Simulation summary

alpha-copper indium diselenide by RPBE => E_f -0.41 eV per atom; vs observed: formation enthalpy = -200 kJ/mol
OsGe2 (space group C2/m) by r2SCAN+D3 => calculated energy gap 0.00 eV
fcc Ir (space group Fm-3m) by AM05 => V/N 13.9 Å3/atom; vs observed: volume = 14.15 Å³/atom (diffraction)
lead germanate (space group P3) by vdW-DF-cx => E_f -1.48 eV per atom
geikielite (magnesium titanate) (space group R-3) by BLYP => unit-cell edge length a 5.128 Å, unit cell dimension c 14.165 Å; vs observed: a = 5.052, c = 13.893 Å (ilmenite, 298 K)
Co3Sn2S2 (space group R-3m) by r2SCAN0 => net spin moment 0.43 μ_B/atom; vs observed: saturation moment per atom = 0.124 μB (shandite, single crystal)
spinel ZnCr2Se4 by PBE => net spin moment 0.86 μ_B/atom; vs observed: saturation moment per atom = 0.82 μB (spinel, in a saturating field, 5 K, magnetometry)
hcp yttrium (space group P63/mmc) by BEEF-vdW => spin contribution to the Y magnetic moment 0.00 μ_B
Pb4FeSb6S14 (space group P21/c) by rVV10 => E_f -0.39 eV per atom
Ba2BiInSe5 (space group Cmc21) by RPBE => V/N 33.1 Å3/atom; vs observed: volume = 30.29 Å³/atom (293 K, diffraction)
Mg3Cd (space group P63/mmc) by BEEF-vdW => unit-cell edge length a 6.338 Å, unit cell dimension c 5.142 Å; vs observed: a = 6.31, c = 5.08 Å (D0_19)
orthorhombic lithium thiogallate by r2SCAN+rVV10 => V/N 19.8 Å3/atom; vs observed: volume = 20.01 Å³/atom (diffraction)